First-principles data

Within PBEsol, Ga substituting for Zn (site 1 of 3) in Co2Zn11 (space group I-43m) (1 in 22) is found to have a lattice constant a of 8.800 Å, a mean distance from the doped site to its 13 nearest neighbours of 2.712 Å and a change in volume per atom of 0.438 %.
Within PBEsol, a neutral Sn-on-As antisite in ZnSnPAs (space group P3m1) (36-atom cell) is found to have a mean outward shift of the defect site's first shell of neighbours of 0.071 Å and a largest shift of a host atom of 0.202 Å.
Within PBE, IrTiSi₂ (space group Pmc2₁) (remark: doubtful: it includes the strain energy of another functional's geometry) is found to have a formation energy of -0.5 eV/atom.
A neutral Sc vacancy (site 3 of 4) in Sc4InAlN6 (space group Cm) (36-atom cell) was studied in PBE (remark: doubtful), where its net spin moment of the cell equals 0.433 μB and its largest spin moment on one atom equals 0.053 μB.
the Na3As-type sodium antimonide (101̄0) surface (thickness t = 9.3 Å) was studied in WC (remark: doubtful: it includes the strain energy of another functional's geometry), where its surface energy equals 0.6 J/m2.
the ordered Mg₀.₅Zn₀.₅Se (101̄0) surface (space group P6₃mc) (thickness t = 7.2 Å) was studied in PBE, where its ionization potential equals 5.9 eV.
C16 NiZr₂ (space group I4/mcm) was studied in PBE, where its volume equals 18 Å³/atom. In experiments on it, the volume is 18.47 Å³/atom (diffraction).
A (111) thin film of Ga₃Lu (about 10 Å thick, with indium in place of the outermost gallium) was studied in PBEsol (remark: doubtful), where its density of states within about 0.2 eV of the Fermi level equals 0.467 states/eV per atom.
Zr3Ti2Si3 (space group P63/mcm) was studied in r²SCAN, where its density of states within about 0.4 eV of the Fermi level equals 0.540 states/eV per atom.
Within PBEsol+D3(BJ), the CuPt-type In₀.₅Ga₀.₅P (112̄0) surface (thickness t = 8.0 Å) is found to have a calculated smallest direct gap of 1.592 eV. Experimentally, bulk In0.5Ga0.5P (CuPt-ordered, R3m) has a band gap of 1.8 eV (298 K, spontaneously ordered sample, approximate value).
A neutral missing Li atom in LiPd₂Mn (space group Fm3̄m) (32-atom supercell, referenced to the pure elements) was studied in r²SCAN (remark: doubtful: it includes the strain energy of another functional's geometry), where its formation energy equals 1.6 eV.
the ordered Ga₀.₆Al₀.₄Sb (112̄0) surface (space group R3m) (thickness t = 8.7 Å) was studied in PBEsol, where its ionization potential equals 4.7 eV.
S-site Bi in AuKS (space group Cmcm) (1 of 8 replaced) was studied in r²SCAN, where its calculated widest gap near the Fermi level equals 1.306 eV and its calculated gap between filled and empty levels equals 0.593 eV.
A neutral Si vacancy (site 2 of 2) in GeSi3O8 (space group Cmmm) (24-atom cell, from the pure elements) was studied in LDA (remark: doubtful: it includes the strain energy of another functional's geometry), where its formation energy equals 14.8 eV.
The (10-10) surface of Sc2AlN3 (space group P-3m1) (10.8 Å film) was studied in PET-OMat-S (machine-learned potential), where its surface energy equals 2.8 J/m2.
Within PBEsol, NiMo₃ (space group Pm3̄m) is found to have a calculated band gap of 0.0 eV.